Computed values

[HSE06] VSeTe in P3m1: net magnetization = 0.5 Bohr magnetons per atom
[r2SCAN0] AgHg2GaTe4 in #121: calculated energy gap = 1.4 eV
[PET-OMAD-S (machine-learned potential)] Ta2Mo3VC3 in P3m1: formation energy per atom = -0.4 eV per atom
[AM05+U+SOC] BaLa2O3 in #164: electronic density of states near the Fermi level (within about 0.2 eV) = 0.361 states/eV per atom
[r2SCAN] Sr2AuN in R3m: directionally averaged hole effective mass (harmonic mean) = 2.956 m₀
[r2SCAN] V2AlC MAX phase in P63/mmc, +1.5% uniaxial strain along [1-100]: length of lattice vector a = 2.917 Å, c = 13.06 Å, ρ = 4.902 g/cm^3, ⟨dNN⟩ = 2.189 Å, shortest C nearest-neighbour distance = 2.009 Å, first-shell C bond distance (max.) = 2.023 Å [experimental value: unstrained V2AlC (MAX phase, P63/mmc): density 4.87 g/cm³ (single crystal, theoretical density from lattice constants); unstrained V2AlC (P63/mmc): a = 2.91, c = 13.14 Å (powder, XRD)]
[r2SCAN] Ba2AgAs in #166: volume = 40 A^3/atom
[r2SCAN] Fe6AlGaSi4 in #139, +3% axial strain in the [001] direction: volume = 11 A^3/atom
[PBEsol+D3(BJ)] BaZnO2 in #63, (010) biaxial strain, ε = +2%: strain energy Es = 6.626 meV per atom, mean in-plane normal stress in the tension-positive convention = 3.483 GPa
[HSE06] Nb2Ni in #69 (remark: without LO-TO splitting): ω_max(Γ) = 230 cm^-1
[PET-OMAD-S (machine-learned potential)] Y2NBi in #129, +2% equibiaxial strain in (110), other strain components zero: strain energy Es = 9.788 meV per atom, mean in-plane normal stress in the tension-positive convention = 3.271 GPa
[r2SCAN] K3F2Br in #71, +3% axial strain in the [100] direction: first-shell Br bond distance (max.) = 3.527 Å, average transverse strain = -0.802 %
[r2SCAN+SOC] BaGa2Te4 in #66: directionally averaged hole effective mass (harmonic mean) = 0.606 m₀
[HSE06] delafossite AgAlO2 in R-3m, at 3 GPa: calculated Eg^dir = 4.176 eV
[HSE06] PtAgIn6 in #187: volume = 24 A^3/atom
[r2SCAN] Ti3ZnN in #194: formation energy per atom = -0.9 eV per atom
[PBEsol] MgSn2Sb2 in #36: length of lattice vector a = 4.723 Å, lattice parameter b = 17.18 Å, ρ = 6.110 g/cm^3, ⟨dNN⟩ = 2.978 Å
[r2SCAN] LaRu2Ga2B in #123: intrinsic resistivity at 300 K = 27 μΩ·cm
[r2SCAN] GaB3Sb2As2 in #8 (remark: doubtful: differences from other cells or methods may come from unequal k-meshes, smearings or other settings): lowest optical phonon frequency at Γ (imaginary shown as negative) = 44.58 cm^-1
[PBEsol] Mg2Zn4S5Se in #25 (remark: doubtful: the gap is so narrow that the bands may be crossed or inverted): calculated energy gap = 0.1 eV
[r2SCAN] Mn3Pt in P63/mmc (remark: doubtful: a missing or small moment may come from starting with too little spin, or none): ρ = 12.83 g/cm^3, ⟨dNN⟩ = 2.399 Å, length of lattice vector a = 5.177 Å, c = 4.014 Å, avg. NN distance at the Pt site (12 neighbors) = 2.592 Å
[r2SCAN] Ti3Te in P63/mmc: volume = 18 A^3/atom
[LDA] SrSc2TiO6 in #164: electron effective mass m* = 1.98 m₀
[vdW-DF-cx] Zr3Te5Se in R3: electronic density of states near the Fermi level (within about 0.2 eV) = 0.311 states/eV per atom